Calculated properties

BiSmO4 (#15) | HSE06 (remark: 4f levels left out) | theoretical lowest direct bandgap: 2.34 eV | theoretical band gap with SOC: 2.27 eV
CoCu2Sr2O2S2 (#139) | r2SCAN+rVV10 | crystallographic density D_x: 5.51 g/cc | signed distance to the hull of all other phases (positive above): 53 meV atom⁻¹ | E_coh: 4.81 eV/atom
CsTaN2 (I-42d) | DD-r2SCANH with spin-orbit coupling | theoretical band gap E_g: 3.6 eV [measured: CsTaN2 (Fd-3m): band gap 2.2 eV (powder, diffuse reflectance)]
ordered Hg0.5Zn0.5SiAs2 (#82) | r²SCAN | magnetic moment per atom: 0.0 μ_B/atom
TiHf2C2 (#70) | r2SCAN+rVV10 | magnetic moment per atom: 0.0 μ_B/atom
ZnMnF6 (R-3) | the spin-polarised Bethe-Salpeter equation (on G0W0's levels from HSE06) | lowest crystal-field (d-d) exciton energy calculated with the BSE: 2.52 eV
VCaSiO5 (#14) | r2SCAN+U | O2 release energy: 4.45 eV per molecule | first-step weight loss due to O2 release: 3.6 %
ZnLiAs(001) surface (#129) | r²SCAN | VBM depth below vacuum: 3.4 eV
CuGeAsS (#160) | r2SCAN+rVV10 | heat of formation: -0.3 eV/atom
Tc3NiO8 (#166) | r2SCAN+U+rVV10 | exfoliation energy (E_exf): 24.8 meV/Å²
NbLi3O4 (#217) | HSE06 | heat of formation: -2.5 eV/atom
BiAgBa (#194) | r²SCAN | volume: 34 A^3/atom [measured: volume 32.39 Å³/atom (diffraction)]
ordered Rb0.5Na0.5OH (#140) | r2SCAN+rVV10 | heat of formation: -1.4 eV/atom
Al6MnTa6 (#166) | r²SCAN | crystallographic density D_x: 10.46 g/cc | signed distance to the hull of all other phases (positive above): 8 meV atom⁻¹ | E_coh: 5.91 eV/atom | density of states at the Fermi level: 0.37 per eV per atom
Pt15NiSe16 (#69) | r²SCAN | heat of formation: -0.4 eV/atom
Al4As2O9 (#55), neutral vacancy on the Al sublattice (V_Al) | r²SCAN | change in total supercell magnetisation on introducing a vacancy: 1 Bohr magnetons
Ga7Mg16TlP8N32(110) surface (#8) | r²SCAN | surface energy per unit area: 1.4 J m-2
K2ZrGe2O7 (C2/c) | HSE06 | volume: 15 A^3/atom [measured: volume 14.42 Å³/atom (diffraction)]
Zr4Sc5N10 (#12) | r²SCAN | surface energy of the easiest face's energetically favored termination at the upper limit of the N chemical potential: 1.31 J m-2 | Φ (lowest-energy face, lowest-energy termination, N-rich limit): 2.84 eV
NdIO5 (C2/c) | r²SCAN | heat of formation: -1.6 eV/atom
Hf5Al3 (P63/mcm) | r2SCAN+rVV10 | crystallographic density D_x: 10.13 g/cc | signed distance to the hull of all other phases (positive above): 54 meV atom⁻¹ | E_coh: 5.92 eV/atom | density of states at the Fermi level: 0.79 per eV per atom
Zr3Te (#82) | r2SCAN+rVV10 | magnetic moment per atom: 0.0 μ_B/atom
Ti5GeSi2 (I4/mcm) | r²SCAN | bulk modulus: 138 GPa
Co3Si(10-10) surface (#194) | RPBE | H adsorption energy (RPBE): -0.341 eV | E_ads of CO (RPBE): -1.38 eV | H adsorption energy minus CO adsorption energy (RPBE): 1.04 eV
Zn2Ni5Ta(114) surface (#139), non-spin-polarized | r²SCAN | surface energy per unit area: 2.1 J m-2
Sn8Be7GeAs16 (#82) | r2SCANh | heat of formation: -0.2 eV/atom
YCrB2O6 (#148) | r2SCAN+U (on a learned potential's structures, which DFT didn't relax again where its forces were small, with any size correction from that potential's own relaxations) | E_m (Cu_i, lowest-barrier path): 0.224 eV
HfPbS3 (#62) | HSE06+D3 | theoretical band gap E_g: 1.8 eV
Zr3NaN4 (#166) | r²SCAN | heat of formation: -1.7 eV/atom
TaZrN3 (#62), Sn substituting for Zr (Sn_Zr) | the study of a defect (r2SCAN, against HSE06's band edges) | defect formation energy for a midgap Fermi level, minimized over the allowed atomic chemical potentials: 3.18 eV | E_form (lowest-energy defect site, midgap E_F, growth conditions favouring the defect): 3.18 eV
VRu5Ca24O36 (#147) | r2SCAN, with HSE06's ε∞ | highest zone-centre phonon wavenumber with the longitudinal-optical (LO) correction: 668 cm-1
Ga3LiAs2Te2(114) surface (#115) | r²SCAN | surface energy per unit area: 0.5 J m-2